DFT results

r²SCAN predicts that zinc pyrovanadate (P1̄, no. 2) has a volume of 12.8 Å³/atom. Experimentally, Zn2V2O7 (C2/m) has a volume of 12.71 Å³/atom (diffraction).

r²SCAN gives InN (F-43m) a volume of 15.6 Å³/atom. In the lab, InN (P63mc) shows a volume of 15.39 Å³/atom (diffraction).

r²SCAN gives La₂Cr₂B₃ (P3̄m1, no. 164) a volume of 18.4 Å³/atom.

r²SCAN predicts that Ga6B (C2/m) has a volume of 18.5 Å³/atom.

r²SCAN gives ScAlTiO₅ (Pnnm, no. 58) a volume of 13.1 Å³/atom.

r²SCAN predicts that YFe4Ga8 (I4/mmm) has a volume of 14.8 Å³/atom.

r²SCAN+rVV10 predicts that indium monobismuthide (P4/nmm, no. 129) has a volume of 30.5 Å³/atom. As measured, it has a volume of 29.88 Å³/atom (diffraction).

r²SCAN+rVV10 predicts that KFeSeS (Cc, no. 9) has a volume of 25.6 Å³/atom.